GGA-PBE gives tetragonal HfGeO4 [P-421m] a static permittivity of 25.3. r²SCAN predicts that trigonal In4YSc3N8 [P3m1] ((11-20) in-plane biaxial strain of -1%) has a mean electron mass of 0.22 m_e. HSE06@PBE predicts that trigonal ordered In0.5Ga0.5N [P3m1] (+1% [0001] uniaxial strain, lateral dimensions fixed) has a calculated band gap of 1.20 eV. When In0.5Ga0.5N (alloy, wurtzite, P63mc) is measured, the band gap is 1.75 eV (film, 295 K, optical absorption). LAK gives hexagonal Ru2B3 [P63/mmc] a density of states within about 0.2 eV of the Fermi level of 0.181 states/eV per atom. Stillinger-Weber (force field) predicts that trigonal Cd2ZnSeTe2 [P3m1] ((0001) in-plane biaxial strain of +1.5%) has an energy relative to the unstrained cell of 4.014 meV/atom and a mean in-plane stress, positive in tension of 1.410 GPa. optB88-vdW gives α-Sn (under 6 GPa) (remark: without LO-TO splitting) a top optical phonon of 212 cm-1. As measured, Sn (alpha-Sn, diamond structure, Fd-3m) has a highest zone-centre phonon of 197 cm⁻¹ (film, Raman spectroscopy). GGA-PBE predicts that orthorhombic ordered Ge0.25Si0.75O2 [Pmmm] (uniaxial [001] strain of -1%) has a mean electron mass of 0.42 m_e. r²SCAN predicts that hexagonal ZnS [P63mc] ((0001) in-plane biaxial strain of +1.6%) has a lattice constant a of 3.871 Å, a lattice constant c of 49.32 Å, a density of 4.045 g/cm³, a mean distance to the nearest neighbour of 2.337 Å, a shortest distance from Zn to its first shell of neighbours of 2.337 Å and a longest distance from Zn to its first shell of neighbours of 2.358 Å. In experiments on unstrained ZnS (16-layer polytype, P63mc), a = 3.82, c = 50.08 Å (diffraction). In experiments on unstrained ZnS (phase not stated), the density is 4.04 g/cm³.